How well do first-principles methods describe C2H6MnO6S (Fddd)?

Volume: measured: 9.26 Å³/atom (291 K, diffraction) | calculated: r2SCAN+U+rVV10 8.99 Å³/atom